DFT results

* HfV2 (space group I41/amd): r2SCAN theoretical Eg 0.00 eV [expt.: HfV2 (C15 Laves (MgCu2 type), Fd-3m): band gap 0 eV (a metal, no gap)]
* trigonal CaY2CF4 (space group P-3m1, trigonal): r2SCAN theoretical Eg 1.09 eV
* tetragonal TlAlSi2P4 (space group P-42m, tetragonal): HSE06 theoretical Eg 1.34 eV
* rhombohedral Y2MgTe4 (space group R-3m, rhombohedral): r2SCAN+rVV10 theoretical Eg 1.53 eV
* monoclinic LiMg2AlSe4 (space group Pc, monoclinic): r2SCAN theoretical Eg 3.39 eV
* orthorhombic BaCuGe (space group Pnma, orthorhombic): r2SCAN theoretical Eg 0.00 eV
* triclinic Tl3GaS3 (space group P-1, triclinic): HSE06 theoretical Eg 1.75 eV
* monoclinic Na2PdCl6 (space group P21/c, monoclinic): HSE06+D3 theoretical Eg 2.82 eV
* InMo3Se3 (space group P63/m): r2SCAN+rVV10 theoretical Eg 0.00 eV [expt.: band gap 0 eV (a metal, no gap)]
* CaLuPd2 (space group Fm-3m): PBE theoretical Eg 0.00 eV
* rhombohedral ZnThN2 (space group R-3m, rhombohedral): HSE06+D3 theoretical Eg 3.01 eV
* cubic antiperovskite Ca3SbN: HSE06 theoretical Eg 1.09 eV
* pyrochlore Hg2Ta2O7: HSE06 theoretical Eg 2.13 eV [expt.: band gap 1.8 eV]
* tetragonal Y2MgGa2 (space group P4/mbm, tetragonal): r2SCAN theoretical Eg 0.00 eV
* orthorhombic LiPbF3 (space group Amm2, orthorhombic): r2SCAN theoretical Eg 4.57 eV
* Hf2CoGa8 (space group P4/mmm): BEEF-vdW theoretical Eg 0.00 eV
* tetragonal Lu3ScV4O16 (space group P-4m2, tetragonal): r2SCAN theoretical Eg 3.23 eV
* tetragonal CuGeP2 (space group I-42d, tetragonal): r2SCAN theoretical Eg 0.00 eV
* Be9Te6Se2Br2 (space group Pmm2): HSE06 theoretical Eg 2.53 eV
* Ac2C2Te (space group C2/m): HSE06 theoretical Eg 0.00 eV
* tetragonal SrCl2 (space group P-421m, tetragonal): HSE06 theoretical Eg 6.63 eV [expt.: SrCl2 (Fm-3m): band gap 7.5 eV (Cl K and L2)]
* orthorhombic NdMgNiSb2 (space group Pmm2, orthorhombic): r2SCAN (remark: 4f levels left out) theoretical Eg 0.00 eV
* orthorhombic NdLuO2Se (space group Pnnm, orthorhombic): r2SCAN (remark: 4f levels left out) theoretical Eg 2.32 eV
* rhombohedral SrHgO2 (space group R-3m, rhombohedral): DD-r2SCANH with spin-orbit coupling theoretical Eg 5.15 eV
* monoclinic Sr2Ca9O11 (space group C2/m, monoclinic), start: r²SCAN: GW (G₀W₀@r2SCAN) theoretical Eg 6.25 eV
* quartz-type GeO2, no spin: HSE06+D3 theoretical Eg 5.57 eV [expt.: GeO2 (hexagonal, quartz type, P3121): band gap 6.6 eV]
* KLaSiSe4 (space group P21): r2SCAN+rVV10 theoretical Eg 2.54 eV
* alpha-LaS2 (space group P21/c, monoclinic): HSE06 theoretical Eg 1.33 eV
* Pb3(AsO4)2 (space group R-3m): HSE06 theoretical Eg 4.27 eV
* triclinic Rb4TiO4 (space group P-1, triclinic), start: r²SCAN: GW (G₀W₀@r2SCAN) theoretical Eg 5.05 eV
* SrAu (space group Pm-3m): PBE theoretical Eg 0.00 eV
* tetragonal LiLuO2 (space group I41/amd, tetragonal): HSE06 theoretical Eg 5.90 eV